Computed values

| formula | space group | system | theory | remark | calculated band gap [eV] | measured |
|---|---|---|---|---|---|---|
| (11-20)-oriented C1 N3 Nb3 Ti1 surface | R3m, rhombohedral | t_film = 6.2 Å | r2SCAN+SOC | - | 0.00 | - |
| (010)-oriented Co1 Ni1 W2 surface | C2/m, monoclinic | t_film = 6.9 Å | HSE | - | 0.00 | - |
| MgHg4SeTe4 | Imm2 | - | HISS | - | 0.60 | - |
| Fe2 Pt3 | Fdd2, orthorhombic | - | GGA-PBEsol | - | 0.00 | - |
| (010)-oriented Pb1 Se6 Sn5 surface | C2/m, monoclinic | t_film = 6.3 Å | BEEF-vdW | - | 0.00 | - |
| In3 O4 V1 | Imm2, orthorhombic | - | HSE | - | 1.84 | - |
| PtPd4Cu4 | I4/mmm | (001) surface, 3.7 Å film | HSE | - | 0.00 | - |
| TiTa2Nb2 | C2/m | (110) surface, 4.3 Å film | HSE | - | 0.00 | - |
| Rh8Ni | I4/mmm | (001) surface, 3.8 Å film | HISS | - | 0.00 | - |
| MgPb2Se3 | P-3m1 | (10-10) surface, 7.2 Å film | HSE | - | 1.62 | - |
| (11-20)-oriented Ir2 O6 Y1 surface | P-31m, trigonal | t_film = 5.2 Å | DFT-LDA | not the ground state | 0.00 | - |
| (110)-oriented Ag1 Au1 Mn1 surface | I4mm, tetragonal | t_film = 11.8 Å | PBEsol+DMFT | - | 0.00 | - |
| O8 Sr3 V2 | R-3m, rhombohedral | - | GGA-PBEsol | - | 3.62 | optical gap 3.75 eV (powder, diffuse reflectance edge) |
| (100)-oriented Ga4 Ir2 Sc3 surface | C2/m, monoclinic | t_film = 8.5 Å | GGA-PBEsol | - | 0.00 | - |
| (010)-oriented Ga4 Sc1 Zr1 surface | Imm2, orthorhombic | t_film = 6.6 Å | GGA-PBEsol | - | 0.00 | - |
| (110)-oriented Mo1 Nb3 W4 surface | P4mm, tetragonal | t_film = 6.7 Å | HSEsol | - | 0.00 | - |
| (100)-oriented Ti1 V5 surface | Cmmm, orthorhombic | t_film = 4.3 Å | HSE | - | 0.00 | - |
| (100)-oriented Ge2 Nb1 Si2 W1 surface | C2/m, monoclinic | t_film = 4.1 Å | GGA-PBEsol | - | 0.00 | - |
| LaIrPdGa2 | P4/nmm | (100) surface, 4.3 Å film | HSE | - | 0.00 | - |
| Ir2 Si2 Sr1 | - | thin film exposing the (100) face, approximately 8 Å thick, indexed in the ordered unit cell, with Co on the outermost Ir sites | HSE | - | 0.00 | - |
| Ge2 Sn1 Te3 | P3m1, trigonal | - | HISS | - | 0.69 | - |
| NbNi4 | Imma | (001) surface, 18.3 Å film | HSE12 | - | 0.00 | - |
| (11-20)-oriented Cd1 S2 Se3 Zn4 surface | R3m, rhombohedral | t_film = 6.0 Å | mBEEF | - | 2.48 | - |
| (110)-oriented Ag1 Ta8 surface | I4/mmm, tetragonal | t_film = 13.6 Å | GGA-PBEsol | - | 0.00 | - |
| Ag4 Au3 Mg2 | C2/m, monoclinic | - | HSE | - | 0.00 | - |
| YSc2Pd3 | P4/mmm | (110) surface, 7.1 Å film | HSE | - | 0.00 | - |
| (11-20)-oriented F6 In1 Mn1 V1 surface | P312, trigonal | t_film = 8.2 Å | HSE | doubtful: the cells may differ in a second way, such as a distortion that only some of them made, so their differences needn't come from the stated change | 3.07 | - |
| Ti2CrIr | Fm-3m | - | r2SCAN+rVV10 | - | 0.00 | - |
| Ba2 Bi2 Sn1 | Cmc21, orthorhombic | - | r²SCAN | - | 0.17 | - |
| In1 Mg1 Pd6 | Cmmm, orthorhombic | - | HSE | - | 0.00 | - |
| Ca1 Cr1 Ni1 P2 | F222, orthorhombic | - | PBEsol+DMFT | - | 0.00 | - |
| Ni3PtPd3Al | C2/c | - | HSEsol | - | 0.00 | - |